formula, symmetry, case, theory, atomic volume [Å³ per atom], experimental value
copper magnesium gallium sulfide (CuMg2GaS4), I-4, -, r2SCAN meta-GGA, 20.6, -
In3N2P, P3m1, -, r²SCAN+D4, 18.4, -
magnesium zinc oxide (Mg5ZnO6), Amm2, -, PET-MAD-S 1.6+D3(BJ) (machine-learned potential), 10.9, -
lithium scandium gallium selenide (Li2ScGaSe4), I-4, -, r²SCAN+D3(BJ)-ATM, 24.5, -
Ba4SbSe2Br, I4/mmm, -, HSE06 hybrid DFT, 39.2, -
silicon monophosphide (SiP), R3m, -, HSE06+D3(BJ), 19.1, "SiP (Cmc21): volume 20.64 Å³/atom (293 K, diffraction)"
NbVMo2, F-43m, -, PET-OMAD-S (machine-learned potential), 15.2, -
TiReSeTe3, P3m1, -, r²SCAN+rVV10, 25.4, -
Cu2CdSnTe3S, Cm, -, PET-OMat-S (machine-learned potential), 28.5, -
mercury zinc sulfide (HgZn4S5), I-4, +0.8% biaxial strain in the (001) plane, DFT (PBEsol), 20.4, -
cobalt distannide (CoSn2), I4/mcm, -1.2% uniaxial strain along [100], r2SCAN meta-GGA, 17.9, unstrained CoSn2 (I4/mcm): volume 18.42 Å³/atom (diffraction)
G-phase MnAl12, -, -, r2SCAN meta-GGA, 15.7, -
LuAsS2, Cm, -, r2SCAN meta-GGA, 26.1, -
V-Sn compound V2Sn, I4/mmm, +1% biaxial strain in the (100) plane, HSE06 hybrid DFT, 15.6, -
titanium aluminum oxide (Ti6Al2O), Fm-3m, -, MACE-MPA-0 (machine-learned potential), 15.2, -
double perovskite cesium sodium yttrium fluoride, -, -, DFT (PBEsol), 18.3, -